Simulation summary

| crystal | symmetry | case | theory | remark | result | experimental value |
|---|---|---|---|---|---|---|
| rhombohedral KNbO3 | R3m | -0.8% biaxial strain in the (0001) plane | GGA-PBE | - | strain normal to the (0001) plane 0.382 % | - |
| LiMgNdHg | F-43m | - | PET-OMat-S (machine-learned potential) | not the ground state; without LO-TO splitting | highest zone-center phonon frequency 245 cm-1 | - |
| monoclinic GeSiTa | P2, #3 | at a pressure of 8 GPa | r²SCAN | doubtful: the result may have an error that comes from the set-up or the analysis | mean distance from the Ta site to its first shell of neighbours 2.773 Å | - |
| trigonal CoIrNi | P3m1, #156 | strained +4.5% in shear between [0001] and [11-20] | GGA-PBEsol | doubtful | mean distance to the nearest neighbour 2.430 Å; shortest distance from Ni to its first shell of neighbours 2.383 Å; longest distance from Ni to its first shell of neighbours 2.641 Å | - |
| hexagonal trisodium antimonide | P6_3/mmc, #194 | at a pressure of 4 GPa | PET-OMAD-S (machine-learned potential) | - | volume 24.9 Å³/atom | Na3Sb (P63/mmc) at ambient pressure: volume = 29.48 Å³/atom (diffraction) |
| rock salt chromium(III) nitride | - | - | PET-OMat-S (machine-learned potential) | not the ground state | longitudinal speed of sound in a polycrystal 7.830 km/s; transverse speed of sound in a polycrystal 4.672 km/s; elastic Debye temperature 745.9 K | - |
| hexagonal MoTaTe4 | P-6m2, #187 | - | TPSS | doubtful: it includes the strain energy of another functional's geometry | formation energy -0.28 eV/atom | - |
| rhombohedral Co3Fe4 | R3, #146 | at a pressure of 2.5 GPa | GGA-PBE | - | density of states within about 0.2 eV of the Fermi level 1.017 states/eV per atom; spin polarisation near the Fermi level -55.95 %; largest spin moment on one atom 2.529 μB | - |
| orthorhombic InN6Sc5 | Cmmm, #65 | strained +3% in shear between [100] and [001] | GGA-PBE | doubtful: the gap is so narrow that the bands may be inverted | hole mass (harmonic mean over directions) 0.356 m_e | - |
| cubic BaBrF | F-43m, #216 | at a pressure of 4 GPa | LDA | - | elastic constant C11 72.68 GPa; elastic constant C12 49.52 GPa; elastic constant C44 -41.86 GPa | - |
| tetragonal GeO2Zn | P4/nmm, #129 | - | vdW-DF-cx | - | theoretical band gap 0.00 eV | - |
| D022 Al3Mo | - | - | PET-OMat-S (machine-learned potential) | without LO-TO splitting | highest zone-center phonon frequency 366 cm-1 | - |